When silicon disulfide (P21/c, no. 14) is calculated with rev-vdW-DF2, the formation energy per atom is -0.67 eV per atom. As measured, SiS2 (Ibam) has a formation enthalpy of -250 kJ/mol (298 K, thermochemical tables).
We ran r2SCAN meta-GGA on AsGe2Ni6 (P-62m, no. 189) (no spin) and found that its atomic volume is 12.0 Å³/atom.
We ran GGA-PBE on Br2Cl4Cs3Gd (C2/c, no. 15) and found that its magnetization M is 0.70 μB/atom.
When HgCdAsBr2 (P21/c) is calculated with r2SCAN+rVV10, the atomic volume is 27.7 Å³/atom.